Computed values

Crystal  Space group  expt.  Functional  Calculated band gap [eV]
Cd₂MgSe₂S  Cmc2₁  -  HSE06  2.5
Al₂GaN₃  Cm  Al2GaN3 (alloy, P63mc): band gap 4.87 eV (film, optical transmittance and reflectance)  r2SCAN+rVV10  3.9
SnZrO₄  P2/c  -  DD-RSH-CAM with spin-orbit coupling  6.5
Ge₃TeSe₂  C2/m  -  HSE06  0.1
MoRbSbO₆  Imma  -  r2SCAN  2.5
MoTa₁₂O₃₃  C2  -  r2SCAN+rVV10  2.8
monoclinic Mo₂ZrO₈  C2/c  -  r2SCAN+rVV10  3.3
Ag2BeGeSe4  I-4  -  DD-RSH-CAM with spin-orbit coupling  2.0